DFT results

revTPSS predicts that hexagonal GaN has an E_f of -0.48 eV atom⁻¹. When it is measured, the formation enthalpy is -130 kJ/mol (a quantity whose measured values have been debated).
BEEF-vdW gives zinc-blende ZnSe a zone-center transverse-optic mode frequency ωTO of 188 1/cm. In experiments on ZnSe (F-43m), the zone-centre TO phonon is 206 cm⁻¹ (cubic).
revPBE+D3 predicts that EuCdGeSe4 (Ama2) has a volume of 25.9 Å3/atom.
RPBE predicts that Bi3FeMo2O12 (C2/c) has a static dielectric constant ε0 of 43.7.
r²SCAN+rVV10 predicts that La2O2(SO4) (C2/c) has an E_f of -3.02 eV atom⁻¹.
DFT (r2SCAN) predicts that inverse Heusler Fe2CoGa has a volume of 11.7 Å3/atom. Experimentally, Fe2CoGa (Fm-3m) has a volume of 11.99 Å³/atom (diffraction).
AM05 gives Pd2ZrGa (Fm-3m) a volume of 16.1 Å3/atom.
vdW-DF2 gives RbTi2(PO4)3 (R-3c) a stiffness matrix element C33 of 211 GPa, a stiffness matrix element C44 of 74.8 GPa and a stiffness matrix element C66 of 47.2 GPa.
BLYP predicts that α-MnS (Fm-3m) has a μ_spin(Mn) of 4.14 Bohr magnetons. In the lab, MnS (Fm-3m) shows an ordered moment of 5 μB (α, for Mn, low temperature, neutron diffraction).
DFT (r2SCAN) gives W18O49 (P2/m) a magnetic moment per atom of 0.00 Bohr magnetons per atom.
QSGW with the vertex predicts that K3B6O10Cl (R3m) (on the r2SCAN structure) has a computed E_gap of 9.73 eV.
RPBE gives Heusler Co2VGa an E_f of -0.28 eV atom⁻¹. As measured, it has a formation enthalpy of -113.6 kJ/mol, or -0.2943 eV/atom (powder, 298 K, high-temperature direct synthesis calorimetry).
r²SCAN0 gives diamond cubic Si (Fd-3m) a volume of 20.0 Å3/atom. In experiments on it, the volume is 20.02 Å³/atom (300 K, diffraction).
HLE17 predicts that CsGeB3O7 (Pna21) (r2SCAN-optimized structure) has a computed minimum vertical gap between the valence and conduction bands of 5.80 eV. Experimentally, it has a band gap of 5.76 eV.
PET-OMATPES (a learned potential that was trained on r²SCAN), at its own relaxed structure and not DFT's predicts that A15 Nb3Pb has a volume of 19.3 Å3/atom. In experiments on it, the volume is 18.96 Å³/atom (diffraction).
vdW-DF-cx gives farringtonite (Mg3(PO4)2) a cell parameter a of 5.112 angstrom, a unit cell dimension b of 8.273 angstrom, a unit-cell edge length c of 8.887 angstrom and a β of 121.19 °. Experimentally, it has a = 5.077, b = 8.231, c = 8.833 Å (monoclinic alpha phase, powder XRD, on the paper's own axes).